Computed values

Crystal  Symmetry  Case  experiment  Theory  Remark  Calculated band gap [eV]
TiSiO4  Pmmm  -1% biaxial strain in the (001) plane  -  HSE06  -  2.9
C$_{14}$H$_4$Te$_{12}$  P$\bar{1}$  -  -  HSE06+D3  -  1.1
Sb4Se3  R-3m  -  -  r²SCAN+D3(BJ)  -  0.0
In$_2$Al$_3$As$_4$Sb  Imm2  -  -  revPBE0  -  1.9
Cu2HgSiSSe3  Cm  -  -  GW (G0W0@PBEsol)  -  0.4
titanium gallium bromide TiGaBr$_6$  R$\bar{3}$  -  -  optB88-vdW  -  0.0
Pb$_7$S$_5$Se$_2$  C2/m  (001) plane strained biaxially by +3%, remaining dimensions unchanged  -  HSE03+SOC  -  0.3
In3Ga4AlP8  Pm  +2.25% shear strain between [100] and [010]  -  r²SCAN  -  1.4
TaMo$_3$S$_7$Te  P3m1  +6.75% [11$\bar{2}$0]/[1$\bar{1}$00] shear strain  -  HSE06+D3(BJ)  -  0.0
Bi3GaS3Te3  Pm  on the lattice of Bi3SbS3Te3  -  HSE06  -  1.0
V-Cr-Mo compound V$_8$CrMo$_3$  C2/m  (100)-plane biaxial strain: +1%  -  r²SCAN  -  0.0
beryllium zinc selenide BeZn$_3$Se$_4$  P$\bar{4}$3m  uniaxial strain ε = -1.5% along [001]  -  LDA  -  1.6
C$_4$H$_5$I$_3$O$_3$  P$\bar{1}$  6 GPa  -  rVV10  -  1.3
KSeO2F  P21/m  -  -  HSE06  -  4.8
potassium silver mercury sulfide KAgHgS$_2$  C2/m  (010)-plane biaxial strain: +3%  -  B3LYP  -  1.5
erbium thallium sulfide ErTlS$_2$  R$\bar{3}$m  -  -  HSE06  doubtful  1.9
Mn-Ni-Bi compound Mn$_6$NiBi$_2$  P$\bar{6}$2m  (10$\bar{1}$0)-plane biaxial strain: -2%  -  HSE03  -  0.0
Cs2AuH5  I4mm  -3% biaxial strain in the (001) plane  -  optB88-vdW  -  1.2
FeI3  P-31m  -  -  r²SCAN+rVV10  -  0.5
ZnY$_2$SiN$_4$  I$\bar{4}$2m  constrained to the ZnY$_2$GeN$_4$ lattice  -  HSE06  -  1.8
Ba3Mg4Zn2Sb6  P31m  -2.4% uniaxial strain along [11-20]  -  r²SCAN  -  0.8
Pd-Co-Sn compound PdCo$_2$Sn$_4$  C2/m  -  -  HISS  -  0.0
calcium palladium oxide CaPd$_4$O$_8$  R$\bar{3}$m  (0001)-plane biaxial strain: +3%  -  BEEF-vdW  -  0.0
Na2TlFeO4  P2/m  -  -  PBEsol+DMFT  -  2.0
Mo  Pm$\bar{3}$n  -  Mo (Im-3m): band gap 0 eV (a metal, no gap)  HSE06  -  0.0
Na2BePbP2  P3m1  -  -  B1WC  -  1.0
hafnium tantalum palladium silicide Hf$_2$TaPdSi$_4$  Pmm2  -  -  GGA-PBEsol  -  0.0
InAl2P3  Imm2  on the lattice of InAl2As3  -  GGA-PBEsol  -  1.4
BaPt4O8  R-3m  -  -  HSE06  doubtful: a missing or small moment may come from starting with too little spin, or none  0.0
scheelite-type PbWO$_4$  -  uniaxial strain ε = +0.5% along [001]  unstrained PbWO4 (I41/a): optical gap 4.3 eV (exciton peak from polarized reflectivity)  HSE06  -  4.5
Mn3Si  Pm-3n  spins ferromagnetic  Mn3Si (Fm-3m): band gap 0 eV (a metal, no gap)  MS-B86bl  -  0.0
Na$_3$SiTe$_3$  C2/m  -  -  r²SCAN  -  1.9